First-principles data

Mn3SnN [Cmcm] by PBEsol => bulk modulus 155 GPa
In2BiSb [P-4m2] by SevenNet-0+D3(BJ) (machine-learned potential) => bulk modulus 39 GPa
NiAu6In2 [C2/m] by SevenNet-l3i5 (machine-learned potential) => bulk modulus 110 GPa
ZnTiCl6 [Fm-3m] by vdW-DF => bulk modulus 35 GPa
V2CrMo [P4/mmm], in the unit cell of V2CrMn by PET-OMat-S (machine-learned potential) => bulk modulus 344 GPa
trititanium aluminide [Pm-3n] by PBEsol => bulk modulus 119 GPa [observed: Ti3Al (P63/mmc): bulk modulus 113 GPa]
W3Ag2Ni [P4/mmm] by HSE06 => bulk modulus 223 GPa
Y5ScPt3Pd3 [Imm2] by PBEsol => bulk modulus 114 GPa
CaCdPH [P63mc] by MACE-MPA-0 (machine-learned potential) => bulk modulus 51 GPa
PbBi2O6 [P-31m] by r²SCAN => bulk modulus 87 GPa
LiAu4Sn [F-43m] by PET-OMat-S (machine-learned potential) => bulk modulus 89 GPa
NaReF6 [Fm-3m] by SevenNet-0 (machine-learned potential) => bulk modulus 26 GPa
TaIrP [Pnma] by PET-MAD-S 1.6 (machine-learned potential) => bulk modulus 253 GPa
rock-salt HgS [Fm-3m] by r²SCAN => bulk modulus 77 GPa [observed: HgS (cinnabar): bulk modulus 19.4 GPa (isothermal, powder XRD)]
Zr6SnPb [Pm-3] by MACE-MPA-0 (machine-learned potential) => bulk modulus 89 GPa
La4Al3In [C2/m] by PET-OMAD-S (machine-learned potential) => bulk modulus 54 GPa